First-principles data

Formula	Space group	Theory	Remark	Result	measured
alpha-BeI2	Ibam	r2SCAN+D3(BJ)	-	density ρ 4.220 g/cm3; average distance from each atom to its closest neighbor 2.421 Å; lattice parameter a 6.028 Å; b-axis length 11.39 Å; c-axis length 6.026 Å; average I-site bond length (2 nearest neighbors) 2.421 Å	density = 4.325 g/cm³ (orthorhombic, 298 K), a = 6.025, b = 11.316, c = 6.035 Å (diffraction, on the paper's own axes)
Nb2TaMo4	R3m	r²SCAN	-	density ρ 10.78 g/cm3; average distance from each atom to its closest neighbor 2.740 Å; lattice parameter a 4.532 Å; c-axis length 19.50 Å; average Ta-site bond length (8 nearest neighbors) 2.796 Å	-
FrLaO2	P63/mmc	r²SCAN	-	density ρ 7.476 g/cm3; average distance from each atom to its closest neighbor 2.663 Å; lattice parameter a 3.798 Å; c-axis length 14.01 Å; average La-site bond length (6 nearest neighbors) 2.483 Å	-
CuAu-ordered CuAlSe₂	-	r²SCAN	-	density ρ 4.785 g/cm3; average distance from each atom to its closest neighbor 2.409 Å; lattice parameter a 3.912 Å; c-axis length 5.635 Å; average Al-site bond length (4 nearest neighbors) 2.414 Å	CuAlSe2 (chalcopyrite, I-42d): density = 4.7 g/cm³
InAl7N5As2P	Pm	r²SCAN	-	density ρ 3.904 g/cm3; average distance from each atom to its closest neighbor 2.023 Å; lattice parameter a 6.017 Å; b-axis length 3.481 Å; c-axis length 11.26 Å; interaxial angle β in the conventional cell 90.81 °	-
K₂InH₅	#123	r²SCAN	-	density ρ 2.313 g/cm3; average distance from each atom to its closest neighbor 2.173 Å; lattice parameter a 6.031 Å; c-axis length 3.908 Å; average In-site bond length (6 nearest neighbors) 1.935 Å	-
Sc₂ZrGa	#25	r²SCAN	-	density ρ 4.901 g/cm3; average distance from each atom to its closest neighbor 2.972 Å; lattice parameter a 3.348 Å; b-axis length 4.147 Å; c-axis length 6.121 Å; average Ga-site bond length (12 nearest neighbors) 3.099 Å	-
B₇P₄Sb₃	#160	r²SCAN	-	density ρ 4.664 g/cm3; average distance from each atom to its closest neighbor 2.027 Å; lattice parameter a 3.435 Å; c-axis length 59.03 Å; average B-site bond length (4 nearest neighbors) 2.108 Å	-
V₃O₄	#139	r²SCAN	doubtful	density ρ 5.243 g/cm3; average distance from each atom to its closest neighbor 2.035 Å; lattice parameter a 4.069 Å; c-axis length 8.294 Å; average V-site bond length (6 nearest neighbors) 2.044 Å	-
Ba₂SrSc	#99	r²SCAN	-	density ρ 3.408 g/cm3; average distance from each atom to its closest neighbor 3.850 Å; lattice parameter a 4.334 Å; c-axis length 10.56 Å; average Sc-site bond length (14 nearest neighbors) 4.112 Å	-
LiAgIn₂Se₃S	#1	HSE	-	density ρ 4.825 g/cm3; average distance from each atom to its closest neighbor 2.519 Å; lattice parameter a 5.988 Å; b-axis length 6.055 Å; c-axis length 7.193 Å; average distance d_avg from S to the 4 nearest atoms 2.496 Å	-
CaZnAsN	#129	r²SCAN	-	density ρ 4.693 g/cm3; average distance from each atom to its closest neighbor 2.105 Å; lattice parameter a 3.914 Å; c-axis length 8.981 Å; average Zn-site bond length (8 nearest neighbors) 2.630 Å	-
InAl₂As₂Bi	#6	r²SCAN	-	density ρ 5.336 g/cm3; average distance from each atom to its closest neighbor 2.558 Å; lattice parameter a 7.424 Å; b-axis length 4.236 Å; c-axis length 10.44 Å; interaxial angle β in the conventional cell 90.42 °	-
MoBr₃	#167	HSE	not the ground state	density ρ 5.130 g/cm3; average distance from each atom to its closest neighbor 2.611 Å; lattice parameter a 6.518 Å; c-axis length 17.72 Å; average Br-site bond length (2 nearest neighbors) 2.611 Å	MoBr3 (phase not stated): density = 4.89 g/cm³
W3TiC4	Pmm2	r²SCAN	-	density ρ 12.84 g/cm3; average distance from each atom to its closest neighbor 2.178 Å; lattice parameter a 2.923 Å; b-axis length 5.627 Å; c-axis length 5.092 Å; average Ti-site bond length (6 nearest neighbors) 2.228 Å	-
ZrNbGa₂Sb₂	#99	r²SCAN	-	density ρ 7.663 g/cm3; average distance from each atom to its closest neighbor 2.808 Å; lattice parameter a 3.794 Å; c-axis length 8.539 Å; average Ga-site bond length (8 nearest neighbors) 2.795 Å	-